Within r2SCAN+rVV10, ordered Mg0.5Zn0.5SnO3 (#146) is found to have a V/N of 11.2 Å³/atom.
Within GGA-PBEsol, Li2Na2OTe (#160) is found to have a V/N of 19.0 Å³/atom.
Within SevenNet-0+D3(BJ) (machine-learned potential), MgSiNSb (#156) (+2% axial strain in the [0001] direction) (remark: doubtful: it relaxed to a cell whose proportions differ from the given one's by over 8%) is found to have a V/N of 18.7 Å³/atom.
Within LDA, CoTa (#221) is found to have a V/N of 13.4 Å³/atom.
PbGeSe3 (#8) was studied in LDA, where its V/N equals 26.4 Å³/atom.
CuInW2O8 (C2/c) (+0.5% biaxial strain in the (001) plane) was studied in GGA-PBEsol, where its V/N equals 11.6 Å³/atom. Experimentally, unstrained CuInW2O8 (C2/c) has a volume of 11.68 Å³/atom (diffraction).
α-germanium was studied in GGA-PBEsol, where its V/N equals 22.9 Å³/atom. In experiments on it, the volume is 22.63 Å³/atom (diffraction).
Within PET-MAD-S 1.6 (machine-learned potential), TiO2-II (Pbcn) (+1% biaxial strain in the (100) plane) is found to have a V/N of 10.3 Å³/atom. As measured, unstrained TiO2 (P42/mnm) has a volume of 10.41 Å³/atom (diffraction).
ordered Ga0.5Al0.5N (#156) was studied in PET-OMAD-S (machine-learned potential), where its V/N equals 10.9 Å³/atom.
Within GGA-PBEsol, HfMo2 (Fd-3m) is found to have a V/N of 17.5 Å³/atom. In the lab, HfMo2 (Fd-3m) shows a volume of 18.13 Å³/atom (diffraction).
Within LDA, tungsten trisulfide (WS3) (#221) (3 GPa) is found to have a V/N of 24.0 Å³/atom.
Within GGA-PBEsol, IGZO (InGaZnO4) (#160) (-3% axial strain in the [0001] direction) is found to have a V/N of 11.6 Å³/atom.
Within GGA-PBEsol, Cr4GaSe8 (F-43m) is found to have a V/N of 18.0 Å³/atom.
Within GGA-PBE, Mn4Al11 (P-1) is found to have a V/N of 14.0 Å³/atom. Experimentally, it has a volume of 14.45 Å³/atom (diffraction).
Within Stillinger-Weber (force field), hexagonal cadmium sulphide is found to have a V/N of 24.8 Å³/atom. Experimentally, it has a volume of 25.12 Å³/atom (diffraction).
SnB2CGe (#46) (9 GPa) was studied in vdW-DF-cx, where its V/N equals 13.2 Å³/atom.